Calculated properties

Crystal; Symmetry; System; Theory; Theoretical band gap [eV]; experimental value
C4O6; P21/c; -; r²SCAN0; 5.8; -
Bi2FeZr6; P-62m; -; HSE06; 0.0; -
Ga4YLaCa2Si4; C2/m; at the lattice parameters of Ca2LaYAl4Si4; HSE06; 0.0; -
Fe2NbB4; Immm; -; r2SCAN; 0.0; -
W8Ta2Hf; C2/m; -; HSE06; 0.0; -
AgZrSc4; P4/mmm; under biaxial strain of +2.4% in the (001) plane; mBEEF; 0.0; -
HfTl2MgTe4; P42/mcm; -; SCAN; 0.0; -
Mo8W2Nb; C2/m; -; HSE03; 0.0; -
Bi3AuO6; P2/m; -; LDA; 1.1; -
W2TaS4Se2; P3m1; +2.25% biaxial strain parallel to (0001), zero out-of-plane strain; rev-vdW-DF2; 0.0; -
XeC2O4F2; C2/m; -; r²SCAN+D3(BJ); 3.9; -
CaIrO3; P6322; at 4 GPa; LDA; 0.0; CaIrO3 (post-perovskite, Cmcm) at ambient pressure: band gap 0.34 eV (resistivity)
Pt4W; I4/m; -; SCAN; 0.0; -
Mg3BeS2Se2; R3m; -2.25% biaxial strain parallel to (10-10), zero out-of-plane strain; HSE06; 3.7; -
Sr2HfTiSe6; P4mm; at 0.5 GPa; SCAN; 0.0; -
LaCo2Ge2; I4/mmm; -; LDA+U; 0.0; -